crystal	space group	observed	functional	result
tetragonal GaTlF4	I-4m2, tetragonal	-	DFT (LDA)	elastic stiffness coefficient c33 38.90 GPa; elastic stiffness coefficient c44 15.93 GPa; harmonic average of the effective mass of holes over crystal directions 1.033 m_0
CuAu-ordered GaP0.5As0.5	P-4m2, tetragonal	-	DFT (r2SCAN)	elastic stiffness coefficient c33 127.5 GPa; elastic stiffness coefficient c44 69.78 GPa; Hill-averaged Poisson ratio 0.225; empirical Vickers hardness estimate 8.547 GPa; v_L (polycrystal) 5.804 km/s; transverse sound velocity v_t of the polycrystalline aggregate 3.456 km/s
tetragonal ordered BaHf0.5Zr0.5O3	P4/mmm, tetragonal	-	PBE+D3(BJ)-ATM	elastic stiffness coefficient c33 314.1 GPa; elastic stiffness coefficient c44 87.76 GPa
Rb2InGaSe4	I-42m	-	DFT (PBEsol)	elastic stiffness coefficient c33 76.87 GPa; elastic stiffness coefficient c44 10.35 GPa
rutile GeO2	P42/mnm	C33 = 599.4 GPa (single crystal, ultrasonics), C44 = 161.5 GPa (rutile structure, 298 K), Poisson's ratio = 0.256 (rutile, 293 K, Hill average of single-crystal elastic constants, ultrasonic pulse), longitudinal speed of sound = 8.56 km/s (rutile, 293 K, Hill average of single-crystal elastic constants, ultrasonic pulse), transverse speed of sound = 4.9 km/s (rutile, 298 K), Debye temperature = 773.3 K (rutile, 293 K, from elastic constants, Hill average of single-crystal elastic constants, ultrasonic pulse)	DFT (PBE)	elastic stiffness coefficient c33 475.7 GPa; elastic stiffness coefficient c44 127.5 GPa; Hill-averaged Poisson ratio 0.234; v_L (polycrystal) 7.803 km/s; transverse sound velocity v_t of the polycrystalline aggregate 4.600 km/s; Debye temperature from elastic constants 707.0 K
tetragonal strontium dioxide	I4/mmm, tetragonal	-	r²SCAN+rVV10	elastic stiffness coefficient c33 152.7 GPa; elastic stiffness coefficient c44 37.67 GPa; Hill-averaged Poisson ratio 0.262; v_L (polycrystal) 5.767 km/s; transverse sound velocity v_t of the polycrystalline aggregate 3.274 km/s; Debye temperature from elastic constants 452.7 K
YInN2	R-3m	-	DFT (PBEsol)	elastic stiffness coefficient c33 300.6 GPa; elastic stiffness coefficient c44 69.59 GPa
tetragonal ordered ZnS0.5Se0.5	P-4m2, tetragonal	-	DFT (PBE)	elastic stiffness coefficient c33 87.18 GPa; elastic stiffness coefficient c44 40.64 GPa; Hill-averaged Poisson ratio 0.297; v_L (polycrystal) 4.750 km/s; transverse sound velocity v_t of the polycrystalline aggregate 2.554 km/s; Debye temperature from elastic constants 303.7 K